First-principles data

Cu5C2S [P63mc]; r²SCAN; cell volume per atom: 12.0 A^3/atom
Y8CoRhPd6Sb8 [F-43m]; r2SCAN+rVV10; calculated Eg: 0.00 eV
copper(III) oxide [R-3c]; r2SCAN+rVV10; formation enthalpy: -0.61 eV/atom
CaFe8In4V2O24 [P-3m1]; r2SCANh; formation enthalpy: -2.04 eV/atom
MgW2CoP4 [P-3m1]; r2SCAN+rVV10; volumetric mass density: 8.20 g/cm³; energy relative to the most stable decomposition products: 22 meV/atom; energy of cohesion: 5.26 eV/atom; N(EF): 0.41 per eV per atom
CaNi3Se4 [Pmma]; r²SCAN; largest atom-resolved magnetic moment: 1.17 μ_B; saturation magnetisation μ_0M_s: 0.00 T
Nb2Si2SbTe [P4mm]; r²SCAN; bulk elastic modulus: 117 GPa
Zn2Nb2Se5 [P1]; r2SCAN+rVV10; cell volume per atom: 21.8 A^3/atom
Fe6IrO12 [R-3]; r²SCAN; net magnetization: 0.00 μB/atom
Ni3BiN [Pm-3m]; r2SCAN+rVV10; formation enthalpy: 0.11 eV/atom
MoCo3Ni3 [P63/mmc]; r²SCAN; formation enthalpy: 0.26 eV/atom
La5Si3O [I4/mcm]; r²SCAN; largest atom-resolved magnetic moment: 0.22 μ_B; saturation magnetisation μ_0M_s: 0.05 T; spin polarization ratio at the Fermi energy (absolute value): 47 %
YIn3N4 [R3m]; r²SCAN; calculated Eg: 0.00 eV
SrVO3F [P21/c]; r²SCAN; formation enthalpy: -3.15 eV/atom
HfSn3O5 [P21/c]; r2SCAN+rVV10; formation enthalpy: -2.21 eV/atom
Ti4B2N [C2/m]; GGA-PBEsol; shear modulus: 159 GPa; E-modulus: 378 GPa
TiAuP [C2/m]; r2SCAN+rVV10; volumetric mass density: 9.38 g/cm³; energy relative to the most stable decomposition products: 74 meV/atom; energy of cohesion: 4.91 eV/atom; N(EF): 0.49 per eV per atom
Sb2SiTe5 [P-1]; r2SCAN+rVV10; cell volume per atom: 33.5 A^3/atom
BN [R3m]; DD-r2SCANH; smallest vertical gap relative to the band gap Eg, both from DD-r2SCANH: 2.37 eV
CuCd3O4 [P-4m2], start: HSE06; spin-polarised G0W0@HSE06 (with r2SCAN+U's spin-orbit coupling added); HSE06+G0W0 band gap with spin-orbit coupling: 1.25 eV; CBM spin splitting (G0W0+SOC, HSE06 starting point): 0.00 eV; onset of unoccupied d states measured from EC (G0W0+SOC, HSE06 starting point): 2.57 eV
Ti15FeC15N [R-3m]; r²SCAN; bulk elastic modulus: 259 GPa
aragonite CaCO3 [Pnma]; r²SCAN; cell volume per atom: 11.2 A^3/atom; vs experiment: volume = 11.35 Å³/atom (diffraction)
K4Fe3GaO8 [P-4]; r2SCAN+U; cell volume per atom: 15.6 A^3/atom
Ga5Hf6N10 [P3m1]; r²SCAN; cell volume per atom: 12.1 A^3/atom
InRhVO6 [P-1]; r²SCAN (remark: the magnetic order is undecided); net magnetization: 0.00 μB/atom
ordered W0.875Mo0.125 [R-3m]; r²SCAN; volumetric mass density: 18.08 g/cm³; energy relative to the most stable decomposition products: -1 meV/atom; energy of cohesion: 7.68 eV/atom; N(EF): 0.37 per eV per atom
Rh3CuAl4 [P4/mmm]; r²SCAN; volumetric mass density: 7.58 g/cm³; energy relative to the most stable decomposition products: 23 meV/atom; energy of cohesion: 5.26 eV/atom; N(EF): 0.20 per eV per atom
SnF4 [I4/mmm]; r2SCAN+rVV10; volumetric mass density: 5.11 g/cm³; energy of cohesion: 4.08 eV/atom; vs experiment: density = 4.75 g/cm³, cohesive energy = 3.69 eV per atom (heats of formation)
iron tetrafluoride [I41md]; HSE; net magnetization: 0.00 μB/atom
Zn11Fe2O14 [R3m]; r2SCAN+U; net magnetization: 0.00 μB/atom
ordered Hf0.5Ti0.5 [Pm-3m]; GGA-PBEsol; largest atom-resolved magnetic moment: 0.82 μ_B; saturation magnetisation μ_0M_s: 0.00 T; spin polarization ratio at the Fermi energy (absolute value): 0.00 %; energy of the lowest non-ferromagnetic order relative to the ferromagnetic state: -9 meV per magnetic atom
Si3S4 [I-4m2]; r2SCAN+rVV10; cell volume per atom: 20.9 A^3/atom